formula & symmetry & theory & ε$_{s}$ & expt. \\
\hline
vanadium pentoxide & #55 & DFT-r2SCAN & 46.0 & V2O5 (Pmmn): static permittivity 14 \\
Ca$_{2}$BiVO$_{6}$ & #36 & DFT-r2SCAN & 12.3 & static permittivity 11.9 (by microwave resonance, on a polycrystal) \\
α-Mg2P2O7 & P21/c & DFT-r2SCAN & 6.5 & static permittivity 6.1 (α, ceramic, at microwave frequency) \\
Rb$_{2}$PdF$_{6}$ & #225 & DFT-r2SCAN & 4.9 & - \\
Ni2TiO4 & Fd-3m & PBEsol+U & 10.8 & - \\
Ca$_{3}$Mn$_{2}$O$_{6}$ & #139 & r2SCAN+U and HSE06 & 36.1 & - \\
chalcopyrite BeSiAs2 & I-42d & DFT-r2SCAN & 10.6 & - \\
CsErZnSe$_{3}$ & #63 & r2SCAN and r2SCAN+rVV10 & 10.3 & - \\
Bi4MgO8 & P-1 & DFT-r2SCAN & 46.6 & - \\
K3InP2 & Ibam & r2SCAN and r2SCAN+rVV10 & 11.6 & - \\
SrCu(SeO$_{3}$)$_{2}$ & #15 & r2SCAN and HSE06 & 7.0 & - \\
BaMg$_{3}$TiN$_{4}$ & #8 & DFT-r2SCAN & 16.2 & - \\
Cu$_{3}$NiO(PO$_{4}$)$_{2}$ & #14 & r2SCAN+U and HSE06 & 8.7 & - \\
AlW$_{3}$O$_{8}$ & #2 & r2SCAN+U and PBEsol+U & 17.2 & - \\
CrTiMoO$_{6}$ & #102 & r2SCAN+U and HSE06 & 54.5 & - \\
lithium metaplumbate & #15 & DFT-r2SCAN & 39.0 & - \\
RbGd$_{2}$CuS$_{4}$ & #63 & r2SCAN and PBEsol & 14.7 & - \\
indium antimonate & #14 & DFT-r2SCAN & 11.8 & - \\
TlDySe$_{2}$ & #166 & r2SCAN and r2SCAN+rVV10 & 21.0 & - \\
PbTiO3 & P21/m & DFT-r2SCAN & 25.7 & PbTiO3 (P4mm): static permittivity 190 (298 K) \\
Ca2AgSbO6 & P21/m & DFT-r2SCAN & 14.7 & - \\
manganese selenide & #186 & r2SCAN and HSE06 & 7.8 & MnSe (α, Fm-3m): static permittivity 22.6 (infrared reflectivity dispersion analysis) \\
KMn2O(HPO4)(PO4) & P21/m & r2SCAN+U and HSE06 & 7.6 & - \\
BaGaGeH & P3m1 & DFT-r2SCAN & 21.3 & - \\
hafnium titanate & #2 & DFT-r2SCAN & 24.3 & HfTiO4 (phase not stated): static permittivity 34.6 (ceramic, furnace-cooled (low) form) \\
LiCaMgSiN$_{3}$ & #12 & DFT-r2SCAN & 13.5 & - \\
Fe$_{4}$O$_{3}$F$_{5}$ & #63 & r2SCAN+U and HSE06 & 13.8 & - \\
Sr$_{3}$InAlO$_{6}$ & #167 & DFT-r2SCAN & 12.8 & - \\
antimony sulfobromide & #62 & r2SCAN and r2SCAN+rVV10 & 98.9 & - \\
PtSe & #84 & DFT-r2SCAN & 20.1 & - \\
Na$_{2}$CoSi$_{4}$O$_{10}$ & #2 & r2SCAN+U and HSE06 & 5.9 & - \\
silver tetrafluoroaurate & #140 & DFT-r2SCAN & 6.0 & - \\